Compound, Space group, Case, lab value, Method, Remark, Result
Zn2SeTe, P2, +2.4% biaxial strain in the (100) plane, "unstrained ZnSe0.5Te0.5 (alloy, F-43m): band gap = 2.12 eV", HSE06@PBE, -, calculated E_g^dir 1.292 eV
wurtzite SiGe, P63mc, +3% biaxial strain in the (0001) plane, -, Tersoff (force field), -, minimum optical phonon frequency ω_min at the Γ point (imaginary modes negative) 118.5 cm-1
YCuNi4, Cmmm, -, -, r²SCAN, -, density of states N(E) averaged over approximately E_F ± 0.2 eV 0.843 states/eV per atom
GaAlO3, R32, -, -, DFT-LDA, doubtful: it includes the strain energy of another functional's geometry, heat of formation -2.73 eV/atom
PdCoOS, R3m, +1.2% uniaxial strain along [0001], -, GGA-PBEsol, doubtful, density of states N(E) averaged over approximately E_F ± 0.2 eV 0.443 states/eV per atom
Cd3Mg4S4Se3, R3m, +2.4% biaxial strain in the (11-20) plane, -, LAK, doubtful: the differences between the cells may be largely numerical noise or rounding, hole effective mass (harmonic mean over directions) 0.546 m_e
Bi3SbSe6, -, two-dimensional structure, -, GGA-PBEsol, -, CBM depth below vacuum 5.09 eV
Sc4Ga3BN8, Pm, at 3 GPa, -, GGA-PBE, doubtful, hole effective mass (harmonic mean over directions) 1.330 m_e
Ge2STe, P4/mmm, -, -, r²SCAN, -, average volume per atom 23.4 A^3/atom
Sc3Y2N5, I4/mmm, on the lattice of Sc3In2N5, -, GGA-PBEsol, -, average nearest-neighbor distance ⟨d_NN⟩ 2.201 Å; mean distance between the yttrium site and the 6 closest atoms 2.310 Å
Na2AuCuO4, Amm2, -, -, GGA-PBEsol, -, average volume per atom 14.1 A^3/atom
Tl2CdSe2O6, R-3m, -, -, GGA-PBE, -, hole effective mass (harmonic mean over directions) 1.594 m_e
Na2ZnO2, P21/c, -, -, GGA-PBE, -, calculated density 3.491 g/cm^3; average nearest-neighbor distance ⟨d_NN⟩ 2.110 Å; a 7.827 Å; cell length b 6.042 Å; lattice constant c 5.788 Å; cell angle beta (conventional cell) 94.89 deg
rock salt CsF, Fm-3m, +2% biaxial strain in the (001) plane, unstrained CsF (Fm-3m): density = 4.64 g/cm³ (single crystal), GGA-PBEsol, -, calculated density 4.668 g/cm^3; average nearest-neighbor distance ⟨d_NN⟩ 2.940 Å; shortest F–neighbor distance in the first coordination shell 2.940 Å; d_max from F to its first coordination shell 3.032 Å; ε_zz (z normal to the (001) plane) -1.098 %
FePtPdNi, Cmmm, +1.5% biaxial strain in the (001) plane, -, GGA-PBEsol, -, density of states N(E) averaged over approximately E_F ± 0.2 eV 0.990 states/eV per atom; spin polarization ratio near the Fermi energy -50.25 %; maximum atom-resolved spin moment 3.096 μB
PbTi2ZrO6, R32, -, -, GGA-PBE, -, density of states N(E) averaged over approximately E_F ± 0.2 eV 0.460 states/eV per atom; spin polarization ratio near the Fermi energy 69.88 %; maximum atom-resolved spin moment 0.720 μB
CoCuAl3, I4mm, -2% biaxial strain in the (001) plane, -, GGA-PBEsol, doubtful, strain-induced change in total energy 5.493 meV atom⁻¹
Ge2Sb2Te5, P-1, P-1 order with 61% unlike pairs, -, HSE03, doubtful: it includes the strain energy of another functional's geometry, E − E(Cm ordering) 9.257 meV atom⁻¹
Cs2AuBiI6, P4/mmm, -, -, MACE-MPA-0 (machine-learned potential), -, Voigt–Reuss–Hill shear modulus 7.04 GPa; isotropic Young's modulus in the Voigt–Reuss–Hill (VRH) scheme 18.27 GPa; elastic stiffness coefficient c11 43.51 GPa; elastic stiffness coefficient c12 10.63 GPa; elastic stiffness coefficient c13 8.94 GPa; elastic stiffness coefficient c33 13.32 GPa
MoP, P-6m2, +2.4% biaxial strain in the (0001) plane, unstrained MoP (P-6m2): volume = 14.35 Å³/atom (diffraction), r²SCAN, -, average volume per atom 14.9 A^3/atom
ZrGeN2, P4/mmm, -, -, GGA-PBEsol, -, minimum optical phonon frequency ω_min at the Γ point (imaginary modes negative) -160.0 cm-1
antifluorite Na2Se, Fm-3m, -1% uniaxial strain along [001], unstrained Na2Se (Fm-3m): volume = 26.31 Å³/atom (diffraction), DFT-LDA, -, average volume per atom 24.5 A^3/atom
Mn2AlB2 MAB phase, Cmmm, -1.6% uniaxial strain along [100], unstrained Mn2AlB2 (Cmmm): volume = 9.35 Å³/atom (diffraction), PET-OMat-S (machine-learned potential), -, average volume per atom 9.0 A^3/atom
Li2AgF3, P63/mcm, -, -, GGA-PBE, -, average volume per atom 11.2 A^3/atom
In2Al4N3As3, Cm, -, -, r²SCAN, -, mean distance between the nitrogen site and the 4 closest atoms 2.076 Å
PbSi7C8, P3m1, +0.75% uniaxial strain along [0001], -, GFN1-xTB (tight binding), -, strain-induced change in total energy 0.796 meV atom⁻¹; uniaxial stress (tension positive) 2.852 GPa
ZnAl2O4, Fd-3m, on the lattice of ZnGa2O4, "unstrained ZnAl2O4 (gahnite, Fd-3m): bulk modulus = 208.5 GPa (adiabatic, Brillouin scattering)", SevenNet-l3i5 (machine-learned potential), -, bulk elastic modulus 127 GPa
In2AlSb2As, P3m1, +2.4% biaxial strain in the (0001) plane, -, GGA-PBEsol, -, average volume per atom 31.4 A^3/atom
Ga2NP, P3m1, P3m1 order with 12% unlike pairs, -, GGA-PBE, -, calculated density 4.765 g/cm^3; average nearest-neighbor distance ⟨d_NN⟩ 2.112 Å; a 3.567 Å; lattice constant c 23.33 Å
Sn2SeTe, P4mm, -, -, rev-vdW-DF2, -, average volume per atom 27.3 A^3/atom
InGaAlSb3, P3m1, -, -, GGA-PBEsol, doubtful, elastic stiffness coefficient c44 22.69 GPa; ν_VRH 0.295; H_V (empirical estimate) 3.488 GPa; longitudinal sound speed in the polycrystalline material 3.910 km/s; transverse elastic wave velocity in the polycrystal 2.109 km/s; Debye temperature from elastic wave velocities 223.7 K
KMgAs, P4/nmm, -, "a = 4.546, c = 7.716 Å", r²SCAN, -, calculated density 2.865 g/cm^3; average nearest-neighbor distance ⟨d_NN⟩ 2.962 Å; a 4.547 Å; lattice constant c 7.755 Å; mean distance between the arsenic site and the 4 closest atoms 2.709 Å